formula  symmetry  case  theory  remark  result  measured
Co₂FeMn  P4/mmm  -  DFT (PBE)  without LO-TO splitting  top optical phonon 294 cm-1  -
Ni₂YB₂C  I4/mmm  -  AM05  -  volume 10.5 Å³/atom  -
H₂MnFeO₄  Pmc2₁  under an applied pressure of 6 GPa  DFT (PBEsol)  -  volume 7.6 Å³/atom  -
zircon-type VLuO₄  I4₁/amd  [001] axis strained uniaxially by +3%  DFT (PBE)  -  volume 13.3 Å³/atom  unstrained VLuO4 (I41/amd): volume 12.80 Å³/atom (298 K, diffraction)
Zn₃Mg₂O₅  R3m  -  DFT (PBEsol)  -  lattice constant a 3.227 Å; lattice constant c 39.37 Å; density 4.557 g/cm³; mean distance to the nearest neighbour 1.971 Å; shortest distance from O to its first shell of neighbours 1.964 Å; longest distance from O to its first shell of neighbours 1.981 Å  -
SnCdCu₂O₄  P-3m1  biaxial ε_∥ = -0.75%, (0001) plane  PET-OMat-S (machine-learned potential)  -  energy relative to the unstrained cell 0.681 meV/atom; mean in-plane stress, positive in tension -0.955 GPa  -
ZrSi₅Ge₆  C2  -  DFT (PBE)  doubtful  hole mass (harmonic mean over directions) 0.570 m_e  -
KNbO3  Pm-3m  -  SevenNet-0+D3(BJ) (machine-learned potential)  -  volume 13.1 Å³/atom  KNbO3 (P4mm): volume 12.98 Å³/atom (diffraction)
CuIr  P-6m2  -  SevenNet-0 (machine-learned potential)  -  volume 13.6 Å³/atom  -
In₄P₃As  Cm  biaxial ε_∥ = +1%, (001) plane  GFN1-xTB (tight binding)  -  volume 27.2 Å³/atom  -
NbSbBr  R3m  cell parameters taken from NbSbCl  optB88-vdW  -  density of states within about 0.2 eV of the Fermi level 0.577 states/eV per atom; mean Fermi velocity 3.970 10⁵ m/s  -
Mo₃WO₁₂  Pm  biaxial ε_∥ = -1%, (001) plane  DFT (PBE)  -  mean electron mass 0.76 m_e  -
AuLuGe  P6₃mc  [11-20] axis strained uniaxially by +1.5%  PET-OMat-S (machine-learned potential)  -  energy relative to the unstrained cell 1.380 meV/atom; uniaxial stress, positive in tension 1.463 GPa  -
TiSnPb₂O₆  R3m  -  GW (G0W0@PBE)  -  calculated smallest direct gap 3.783 eV  -
B1 InN  -  -  GFN1-xTB (tight binding)  -  shear modulus (Hill average) 71.86 GPa; Young's modulus (Hill average) 180.7 GPa; elastic constant C11 288.4 GPa; elastic constant C12 41.99 GPa; elastic constant C44 49.30 GPa; Poisson's ratio (Hill average) 0.257  -
Zn₃MgO₄  Pmm2  biaxial ε_∥ = -1%, (001) plane  HSE06@PBE  -  calculated smallest direct gap 3.004 eV  Zn3MgO4 (alloy, P63mc): band gap 3.83 eV (film, optical absorption)